With r2SCAN, we obtain for Pb2ZrTiO6 [Imm2] (remark: doubtful: the cell's symmetry or starting geometry may have kept it from a lower structure) a calculated VBM–CBM gap of 2.75 eV.

Calculations on BaSrTi₂O₆ [Fm3̄m] (+0.5% biaxial strain in the (110) plane) with PET-OMat-S+D3(BJ) (machine-learned potential) yield a strain energy per atom of 0.708 meV atom⁻¹ and a mean in-plane normal stress in the tension-positive convention of 1.793 GPa.

With PBE, we obtain for NbCrZn₄ [P6₃/mmc] an average volume per atom of 14.8 A^3/atom.

Calculations on ordered HgS₀.₇₅Se₀.₂₅ [P3m1] with Stillinger-Weber (force field) yield an average volume per atom of 25.8 A^3/atom.

With rVV10, we obtain for PbSnSe₂Te [R3m] an average volume per atom of 30.2 A^3/atom.

Calculations on a nanosheet of GaBCO (on the lattice of AlBCO) with PBEsol yield a lowest zone-center optical phonon frequency (negative if imaginary) of 118.3 cm⁻¹.

With PET-OMat-S (machine-learned potential), we obtain for HFeSe₂ [Pnnm] (+1.6% biaxial strain in the (001) plane) an average volume per atom of 14.4 A^3/atom.

With PBEsol, we obtain for Ag₃In [P3̄m1] (-2.4% biaxial strain in the (0001) plane) an average volume per atom of 17.7 A^3/atom. Measurements on unstrained Ag3In (Pm-3m) find a volume of 17.79 Å³/atom (diffraction).

Calculations on ordered Si₀.₅Ge₀.₅ [Pmna] with r2SCAN yield an average volume per atom of 21.4 A^3/atom.

With PET-MAD-S 1.6+D3(BJ) (machine-learned potential), we obtain for wurtzite GeC [P63mc] (started as wurtzite) a compression modulus of 182 GPa.

Calculations on NiCuAl₃ [P3m1] with PET-OMat-S (machine-learned potential) yield an average volume per atom of 14.2 A^3/atom.

With GW (G₀W₀@PBE), we obtain for cubic BaTiO3 [Pm-3m] (+3.6% shear strain between [001] and [110]) a calculated VBM–CBM gap of 2.93 eV. Experimentally, unstrained BaTiO3 (Pm-3m) has a band gap of 3.41 eV (thermal gap from high-temperature equilibrium conductivity (above 600 C), conductivity minimum vs PO2).